Compound; Symmetry; System; Method; Remark; Result; expt.
L10 PtZn; -; neutral V_Zn center, zinc chemical potential at its upper limit; r2SCAN; -; defect formation energy 1.83 eV; -
+0.5%-strained, O-bridged dimer structure NC–Si–O–Si–CH₃; -; -; PBE; -; "strain and crowding energy 0.49 eV per dimer; ionisation energy 6.24 eV"; -
ScIrAs; F4̄3m; -; PBE; -; energy of formation -0.79 eV per atom; -
LaAgC; C2/m; -; r2SCAN+rVV10; -; energy of formation -0.17 eV per atom; -
HgInAs₂; I4̄2d; -; PBE; -; net moment 0.00 μB per atom; -
Na4SiO4; P-421c; -; r2SCAN; -; volume 12.2 Å³ per atom; Na4SiO4 (P-1): volume = 12.71 Å³/atom (diffraction)
Li2PbHg3Cl12; C2/m; -; HSE06+D3; -; density 4.67 g/cm³; -
PbCdF₆; R3̄; -; r2SCAN; -; energy of formation -2.24 eV per atom; -
Os3IrB4; Amm2; -; r2SCAN; -; volume 10.4 Å³ per atom; -
YHCl; R3̄m; -; vdW-DF-cx; -; energy of formation -1.57 eV per atom; -
ThCoSi; I41md; -; r2SCAN+rVV10; -; net moment 0.25 μB per atom; -
BaSnPoO6; P312; -; r2SCAN+rVV10; -; computed band gap 2.10 eV; -
Ni₂SbTe (101̄1) surface; P6̄m2; -; learned potential, on a structure that it relaxed and DFT didn't; -; "adsorption energy of C by a learned potential, which relaxed the structure 3.51 eV; adsorption energy of CH3 by a learned potential, which relaxed the structure 0.67 eV; adsorption energy of C less that of CH3 by a learned potential, which relaxed the structure 2.84 eV"; -
CsZr₂Sn₂Te₂; I4/mmm; -; r2SCAN; -; computed band gap 0.00 eV; -
SiGeO₄-LAU (4 NH bridges); -; -; r2SCAN-D4; -; stiffness under even strain 25.7 GPa; -
400 nm thick Ga₁₈In₁₈N₃₆ with a doping level of 1E17/cm³ and containing Li-O centers; -; -; drift-diffusion with HSE06 capture coefficients and PBE+U band edges corrected to HSE06; -; open-circuit voltage 1.12 V; -
Y₆Th₂N₇ (100) surface; Fm3̄m; -; r2SCAN+rVV10; -; surface energy 1.32 J/m²; -
Rh₃PbB₂ (0001) surface; R3̄m; -; r2SCAN+rVV10; -; surface energy 0.49 J/m²; -
LuMn₂Si₂ (001) surface; I4/mmm; -; r2SCAN; on the Lu side of (001), nearest to Lu and Si; "barrier to splitting gaseous NH3 in r2SCAN 0.03 eV; barrier to splitting adsorbed NH3 in r2SCAN 1.00 eV; transition-state energy for splitting NH3 in r2SCAN 0.03 eV"; -
GaAs region 0.95 µm thick with a doping level of 1 × 10¹⁵ cm⁻³; -; -; PBEsol; -; energy above the binaries 0.0 meV per atom; -
NiCu₂Zn₃; P3̄m1; -; r2SCAN; -; energy of formation -0.15 eV per atom; -
BaCaPt (001) surface; P4/nmm; -; r2SCAN+rVV10; -; work function 2.65 eV; -
RaBaH₄; Pmc2₁; -; r2SCAN; -; computed band gap 3.21 eV; -
GaSb, doped with 10^18.92 cm⁻³ Cd, grown at 400 °C with anion share 0.7; -; -; VASP (PBEsol with hybrid band edges); -; "log10 of the holes per cm³ 18.92; log10 of the compensating charge per cm³ 13.21; supersaturation -0.113 eV"; -